First-principles data

Compound; Symmetry; System; Method; Remark; Calculated bandgap energy [eV]; expt.
HfZr2N4; Cmc21; no spin; r²SCAN+rVV10; -; 0.3; -
rhombohedral TaLiTeO6; #146; -; r²SCAN+rVV10; -; 3.3; -
hexagonal NiGd2P2; #194; -; r²SCAN; -; 0.0; -
orthorhombic Tb3As2S; #71; -; r²SCAN+rVV10; 4f levels left out; 0.0; -
otavite (CdCO3); #167; -; HSE06; -; 4.8; -
GdOCl; P4/nmm; -; r²SCAN; -; 4.4; -
monoclinic Nb7LaO12; #14; -; DD-r²SCANH with spin-orbit coupling; -; 1.2; -
monoclinic Y6Se2S3; #12; -; r²SCAN+rVV10; -; 0.0; -
B20 FeGe; #198; -; r²SCAN; -; 0.0; band gap 0 eV (a metal, no gap)
glaserite-type Ru2NaRb3O8; -; -; HSE06; -; 2.6; -
hexagonal Sr3SiO5; #186; -; HSE06; -; 4.2; -
triclinic Ni3Fe2(SeO3)6·2H2O; #2; -; r²SCAN+U; -; 2.3; -
cubic ordered AlSb0.125As0.875; #216; -; r²SCANh; -; 1.8; -
Cu2ZnSiSe3S; Cm; -; HSE06; -; 1.8; -
natroxalate (Na2C2O4); -; -; HSE06; -; 5.2; -
monoclinic CaGeSe2; #6; -; HSE06; -; 1.1; -
sulvanite-type TaCu3Se4; -; -; an optimally tuned hybrid with spin-orbit coupling; -; 2.8; band gap 2.43 eV (powder, optical absorption)
tetragonal OsMgSr2O6; #87; -; r²SCAN; -; 0.0; -
double perovskite WMgCa2O6; -; -; HSE06; -; 4.9; -
KY3F10; Fm-3m; -; r²SCAN0; -; 10.3; -
R-Nb2O5; -; -; r²SCAN0; -; 4.9; Nb2O5 (Pbam): band gap 3.35 eV (powder, diffuse reflectance)
rhombohedral C5N4; #161; -; r²SCAN; -; 6.5; -
MgZn2O3; Imm2; -; HSE06; -; 3.2; MgZn2O3 (alloy, P63mc): band gap 3.99 eV (film, optical transmission)
tetragonal Cu2AgSbTe4; #121; -; HSEsol; -; 0.2; -